DFT results

TaCu₃ (Pm3̄m)
functional: SevenNet-0 (machine-learned potential)
V/N: 13.1 A^3/atom

Sr₂Hg₂PAs (P6̄m2)
functional: PET-OMat-S (machine-learned potential)
V/N: 27.2 A^3/atom

BeZnS₂ (P4̄m2)
functional: DFT (LDA)
V/N: 16.1 A^3/atom

BaMnGe (P4/nmm), -2% (100) biaxial strain
functional: DFT-r2SCAN
remark: doubtful: this method may have relaxed the cell to another structure than the given one
V/N: 30.9 A^3/atom
experiment: unstrained BaMnGe (P4/nmm): volume 26.93 Å³/atom (diffraction)

LiAgZnGeTe4 (I-4)
functional: DFT-HSE06
V/N: 30.1 A^3/atom

InGaTeS2 (Cmc21)
functional: HSE06+D3(BJ)
V/N: 24.2 A^3/atom

RhAsO₄ (Cmmm)
functional: DFT-PBEsol
V/N: 10.0 A^3/atom

Cu₂GaPSe₄ (I4̄2m)
functional: r2SCAN+rVV10
V/N: 22.2 A^3/atom

Ag₄Au₂TaNbS₈ (P4̄m2)
functional: r2SCAN-L
V/N: 27.8 A^3/atom

BaMg₂InGa (I4mm)
functional: DFT-HSE06
V/N: 28.1 A^3/atom

RbRhTe₂ (R3̄m)
functional: PET-OMat-S (machine-learned potential)
V/N: 30.1 A^3/atom

Sn5GeAs6 (Cm)
functional: rVV10
V/N: 28.6 A^3/atom

IrRuCuAl (F4̄3m)
functional: WC
V/N: 13.1 A^3/atom

SrAgSi₃ (I4mm)
functional: DFT-r2SCAN
V/N: 19.7 A^3/atom

Hf₃AgAu₂Zn₆ (Immm)
functional: DFT-PBEsol
V/N: 16.0 A^3/atom

ScSn (Cmcm)
functional: DFT-HSE06
V/N: 23.6 A^3/atom